{"compound": "triclinic VNb3O10", "space_group": "P1", "system": "biaxially strained by +1.6% in the (001) plane, cell otherwise fixed", "method": "r²SCAN", "average distance from each atom to its closest neighbor [Å]": 1.818, "distance from niobium to the closest atom in its first coordination shell [Å]": 1.770, "longest Nb bond length in the first coordination shell [Å]": 2.352}
{"compound": "tetragonal CuAuTa", "space_group": "P4/nmm", "method": "PET-OMat-S (machine-learned potential)", "formation energy per atom [eV atom⁻¹]": 0.01}
{"compound": "Mg2Sc6N", "space_group": "Fm-3m", "method": "PET-MAD-S 1.6 (machine-learned potential)", "longitudinal acoustic velocity (polycrystalline average) [km s⁻¹]": 6.214, "transverse elastic wave velocity in the polycrystal [km s⁻¹]": 3.427, "θ_D from elastic constants [K]": 412.5}
{"compound": "Nb10Pb7", "space_group": "P-31m", "system": "-2.4% biaxial strain in the (0001) plane", "method": "r²SCAN", "density of states within about 0.4 eV of the Fermi energy [states/eV per atom]": 0.626, "strain energy E_s [meV atom⁻¹]": 13.82, "average in-plane stress (σ_xx + σ_yy)/2 (tensile > 0) [GPa]": -4.139}
{"compound": "triclinic C13H12N2O2", "space_group": "P-1", "system": "+2.4% isotropic strain within the (001) plane", "method": "HSE06+D3", "a-axis lattice constant [Å]": 6.796, "lattice constant b [Å]": 9.193, "length of lattice vector c [Å]": 10.43, "calculated density [g/cm^3]": 1.340, "average distance from each atom to its closest neighbor [Å]": 1.149, "distance from carbon to the closest atom in its first coordination shell [Å]": 1.081, "lab value": "C13H12N2O2 (P-1): a = 6.737, b = 9.515, c = 10.495 Å (single crystal, 298 K, single-crystal X-ray diffraction, on the paper's own axes)"}
{"compound": "trigonal Ga4Cu2AgIr", "space_group": "P3m1", "method": "HSE", "remark": "doubtful: it includes the strain energy of another functional's geometry", "formation energy per atom [eV atom⁻¹]": -0.21}
{"compound": "monoclinic W2Hf2C3", "space_group": "C2/m", "method": "MACE-MPA-0 (machine-learned potential)", "lowest zone-center optical phonon frequency (negative if imaginary) [cm^-1]": 114.1}
{"compound": "orthorhombic CdPt5", "space_group": "Cmmm", "method": "TM", "reflectance R at λ = 589 nm [%]": 72.03, "optical constant n at 589 nm": 2.283, "589 nm extinction coefficient": 4.677, "optical constant n at 193 nm": 1.687, "193 nm extinction coefficient": 1.568}
{"compound": "CdAlNO", "space_group": "Pmc21", "method": "LAK", "m_h* (harmonic average over directions) [m_e]": 1.116}
{"compound": "RuRhNi2Cu8", "space_group": "I4/mmm", "method": "MACE-MPA-0 (machine-learned potential)", "formation energy per atom [eV atom⁻¹]": 0.10}
{"compound": "MgBeZn4S6", "space_group": "Cm", "method": "r2SCANh", "theoretical VBM–CBM gap [eV]": 3.89}
{"compound": "CdSb4Te7", "space_group": "P-3m1", "method": "rev-vdW-DF2", "volume [A^3/atom]": 31.9}
{"compound": "trigonal Al4In2P3Sb3", "space_group": "P3m1", "method": "r²SCAN", "volume [A^3/atom]": 26.5}
{"compound": "SrCaNb2O6", "space_group": "Pmn21", "method": "r²SCAN", "volume [A^3/atom]": 12.7}
{"compound": "trigonal Al6P3AsSb2", "space_group": "P3m1", "method": "GGA-PBEsol", "elastic constant C33 [GPa]": 139.5, "elastic constant C44 [GPa]": 31.90, "ν_VRH": 0.274, "Vickers hardness (empirical model) [GPa]": 5.625, "longitudinal acoustic velocity (polycrystalline average) [km s⁻¹]": 5.964, "transverse elastic wave velocity in the polycrystal [km s⁻¹]": 3.330}
{"compound": "rhombohedral GaCrB2O6", "space_group": "R-3", "method": "PET-OMat-S (machine-learned potential)", "remark": "without LO-TO splitting", "ω_max(Γ) [cm^-1]": 1213}
{"compound": "triclinic WSeTe", "space_group": "P1", "method": "r2SCAN+D3(BJ)", "calculated density [g/cm^3]": 9.017, "average distance from each atom to its closest neighbor [Å]": 2.609, "a-axis lattice constant [Å]": 6.773, "lattice constant b [Å]": 6.981, "length of lattice vector c [Å]": 7.633}
{"compound": "HfMnGaC", "space_group": "P-6m2", "method": "MACE-MPA-0 (machine-learned potential)", "remark": "without LO-TO splitting", "ω_max(Γ) [cm^-1]": 548}
{"compound": "Y2TiNb3Ge4", "space_group": "C222", "method": "PET-OMat-S (machine-learned potential)", "lowest zone-center optical phonon frequency (negative if imaginary) [cm^-1]": 103.8}
{"compound": "CsTlZn2P2", "space_group": "P-3m1", "method": "GGA-PBEsol", "remark": "doubtful: the gap is so narrow that the bands may be inverted", "m_h* (harmonic average over directions) [m_e]": 0.437}
{"compound": "In2Zr2Se3S3", "space_group": "Pm", "system": "+2% biaxial strain in the (001) plane", "method": "GGA-PBEsol", "volume [A^3/atom]": 24.0}
{"compound": "HT-PtTiGe", "space_group": "Pnma", "method": "PET-OMat-S (machine-learned potential)", "remark": "without LO-TO splitting", "ω_max(Γ) [cm^-1]": 288}
{"compound": "monoclinic Ta2YLaO8", "space_group": "C2", "system": "+1% isotropic strain within the (001) plane", "method": "r²SCAN", "m_h* (harmonic average over directions) [m_e]": 1.911, "strain energy E_s [meV atom⁻¹]": 1.415, "average in-plane stress (σ_xx + σ_yy)/2 (tensile > 0) [GPa]": 1.945}
{"compound": "trigonal Ga3PAsSb", "space_group": "P3m1", "method": "GGA-PBEsol", "modulus of rigidity (Hill average) [GPa]": 37.17, "Young's modulus (Voigt–Reuss–Hill average) [GPa]": 93.69, "elastic constant C11 [GPa]": 117.9, "elastic constant C12 [GPa]": 43.26, "elastic constant C13 [GPa]": 32.25, "elastic constant C33 [GPa]": 135.4}
{"compound": "Co3Ni4", "space_group": "R3", "system": "+3% shear strain between [1-100] and [0001]", "method": "PET-OMat-S (machine-learned potential)", "strain energy E_s [meV atom⁻¹]": 2.649, "shear component of the stress tensor [GPa]": 2.646}
{"compound": "cubic Al2Ho", "space_group": "Fd-3m", "system": "uniaxially strained by +3.6% along [001]", "method": "GGA-PBEsol", "remark": "not the ground state; doubtful: the cells may differ in a second way, such as a distortion that only some of them made, so their differences needn't come from the stated change", "net magnetic moment μ [μB per atom]": 1.23, "lab value": "unstrained Al2Ho (Fd-3m): saturation moment per atom 3.1 μB (bulk magnetization)"}
{"compound": "tetragonal Ni6TaGe", "space_group": "P4/mmm", "method": "r²SCAN", "volume [A^3/atom]": 11.6}
{"compound": "SbBSe", "space_group": "R-3m", "method": "rVV10", "elastic constant C33 [GPa]": 73.82, "elastic constant C44 [GPa]": 10.26, "ν_VRH": 0.324}
{"compound": "orthorhombic Pb4PdPtCa2", "space_group": "Amm2", "system": "using the Ba2PtPdPb4 cell parameters", "method": "vdW-DF-C09", "theoretical VBM–CBM gap [eV]": 0.00}
{"compound": "CrWN2", "space_group": "Cm", "system": "-0.75% biaxial strain in the (001) plane", "method": "GGA-PBEsol", "volume [A^3/atom]": 9.2}
{"compound": "tetragonal MoLi2Te4", "space_group": "I-42m", "method": "GW (G0W0 from r2SCAN)", "theoretical lowest direct band-gap energy E_dir [eV]": 1.573}
{"compound": "Y3Pd2In7", "space_group": "R-3m", "method": "MACE-MPA-0 (machine-learned potential)", "volume [A^3/atom]": 23.7}